α-RbN3 (I4/mcm): theory against experiment

Density
- calculated, r²SCAN: 2.84 g/cm³
- calculated, HSEsol: 2.9 g/cm³
- calculated, r2SCAN+rVV10: 2.95 g/cm³
- calculated, HSE: 2.73 g/cm³
- calculated, r2SCANh: 2.85 g/cm³
- lab: 2.79 g/cm³
- lab: 2.788 g/cm³ (293 K)
- lab: 2.787 g/cm³ (tetragonal F5_2)

Formation energy
- calculated, r2SCAN+D3(BJ): -0.231 eV/atom
- calculated, r2SCAN+rVV10: -0.239 eV/atom
- calculated, r²SCAN: -0.183 eV/atom
- calculated, PET-OMat-S+D3(BJ) (machine-learned potential): -0.321 eV/atom
- calculated, vdW-DF-cx: -0.418 eV/atom
- calculated, GGA-PBEsol: -0.208 eV/atom
- calculated, RPA@r2SCAN: -0.018 eV/atom
- calculated, PET-MAD-S 1.6 (machine-learned potential): -0.234 eV/atom
- calculated, PET-OMat-S (machine-learned potential): -0.231 eV/atom
- calculated, r2SCANh: -0.151 eV/atom
- calculated, HSE: -0.051 eV/atom
- calculated, HSEsol: -0.122 eV/atom
- calculated, r2SCAN+D3(BJ)-ATM: -0.225 eV/atom
- calculated, PET-OMAD-S (machine-learned potential): -0.253 eV/atom
- lab: -0.29 kJ/mol, or -0.000751 eV/atom (formation enthalpy)

Bulk modulus
- calculated, r²SCAN: 21 GPa
- calculated, PET-OMat-S (machine-learned potential): 18.41 GPa
- calculated, GGA-PBEsol: 20.14 GPa
- calculated, r2SCAN+rVV10: 24 GPa
- calculated, HSE: 18.07 GPa
- lab: 24 GPa
- lab: 18.4 GPa (295 K, in-situ high-pressure X-ray diffraction)